Calculated properties

KPt4Ga3 in P4/mmm, #123 by r²SCAN+rVV10 => density 11.88 g/cm3, cohesive energy E_c 4.85 eV per atom, DOS at the Fermi level 0.365 per eV per atom
Ba4GeP4 in P-43n, #218 by hybrid DFT (HSE06) => calculated min. direct gap 1.68 eV, calculated energy gap including spin-orbit interaction 1.65 eV
Ca3Hf5Zr2N10 in C2/m, #12 by DFT (r2SCAN) => density 8.96 g/cm3, energy above the lowest-energy combination of other phases 21 meV per atom, cohesive energy E_c 6.72 eV per atom, DOS at the Fermi level 0.19 per eV per atom
Li2BeO2 in I-42d by PBE0 => calculated band gap 8.2 eV
ordered Hg0.125Zn0.875S in P3m1, #156 by hybrid DFT (HSE06) => calculated energy gap including spin-orbit interaction 2.79 eV
Be2SiO4 in I-42d by DFT (r2SCAN) => atomic volume 8 Å^3/atom [experiment: Be2SiO4 (R-3): volume 8.75 Å³/atom (298 K, diffraction)]
ScRhTe in F-43m, #216, (100) face by DFT (r2SCAN) => surface energy γ 1.2 J/m^2
NaMgSbO4 in Pbcn, (110) surface by DFT (r2SCAN) => valence band maximum below the vacuum level 5.7 eV
SrGa2SeS3 in Fddd by the study of doping limits (r²SCAN, against HSE06's band edges) => p-type dopability limit above the valence band edge 0.05 eV, n-type dopability limit below the conduction-band minimum (CBM) 0.65 eV
Al2Ti3Se8Br2 in R-3m, (01-12) surface by r²SCAN+rVV10 => surface energy γ 0.3 J/m^2
Zn2Hf4N3 in P-3m1, #164 by DFT (r2SCAN) => density 11.91 g/cm3, cohesive energy E_c 6.03 eV per atom, DOS at the Fermi level 0.209 per eV per atom
HfV3C in Pnma, #62, H_i by DFT (r2SCAN) => binding energy for single-H insertion 0.91 eV, relaxation volume of one H interstitial 1.5 Å^3, net spin moment change of the simulation cell after inserting one hydrogen atom 0.00 μB
Nb5NiGe3 in P6_3/mcm, #193, O_i by DFT (r2SCAN) => binding energy for single-O insertion 2.11 eV, relaxation volume of one O interstitial 8.5 Å^3, net spin moment change of the simulation cell after inserting one oxygen atom -1.7 μB
CrZr3N6 in Cmc2_1, #36 by DFT (r2SCAN) => ΔE_f -1.4 eV per atom
Tl12Ru12O41 in Imm2 by DFT (r2SCAN) => shear modulus μ 80 GPa, tensile modulus 207 GPa
Na3PbNb4O12 in Im-3, #204 by DFT (r2SCAN) => density 5.72 g/cm3, energy above the lowest-energy combination of other phases 26 meV per atom, cohesive energy E_c 5.91 eV per atom, DOS at the Fermi level 0.16 per eV per atom